Calculated properties

the scandium palladium antimonide Sc2PdSb3 in P-4m2 was studied in optB88-vdW (remark: doubtful), where its density of states within about 0.2 eV of the Fermi energy equals 0.632 states/eV per atom. In the lab, Mo (Im-3m) shows a volume of 15.57 Å³/atom (diffraction). Mo in Im-3m was studied in r²SCAN+rVV10, where its volume equals 15.6 Å3/atom. Within GGA-PBEsol, the Sc-Ni-Ga compound ScNiGa in P-62m (uniaxially strained by +3% along [1-100]) is found to have a density of states within about 0.2 eV of the Fermi energy of 0.763 states/eV per atom and an axial stress under uniaxial loading (tensile positive) of 3.273 GPa. Within GGA-PBEsol, Sr3NiN2O in P4/mmm (remark: doubtful: the gap is so narrow that the bands may be inverted) is found to have a me* of 2.83 m_0. ordered Ba0.75Ca0.25Te in P4/mmm was studied in GGA-PBEsol, where its Debye temperature from elastic wave velocities equals 187.0 K. Within r²SCAN+SOC, the zirconium iridium silicide ZrIrSi in Pnma is found to have a density of states within about 0.4 eV of the Fermi energy of 0.500 states/eV per atom and a relative energy E_rel (reference: P-62m structure) of -37.68 meV atom⁻¹. ordered Ga0.375Al0.625As in Cm was studied in PET-MAD-S 1.6+D3(BJ) (machine-learned potential), where its volume equals 22.5 Å3/atom. the zirconium telluride Zr7Te in Fm-3m was studied in MS2 (remark: doubtful: it includes the strain energy of another functional's geometry), where its E_form equals -0.22 eV per atom. Within r²SCAN, the Co-Pd-Cu compound Co4PdCu in P-6 is found to have a K0 of 198 GPa. Within GGA-PBEsol, the Nb-Fe-Ir-Ni compound NbFeIrNi in Pmmm (-4.5% (001) biaxial strain, out-of-plane dimension fixed) is found to have a magnetic moment of 0.17 Bohr magnetons per atom. Within r²SCAN, the yttrium iridium hydride YIrH6 in R-3m is found to have an E_form of -0.53 eV per atom. W2Mo2SeTe7 in P3m1 (-1% uniaxial strain along [1-100]) was studied in r²SCANh, where its calculated bandgap equals 0.98 eV.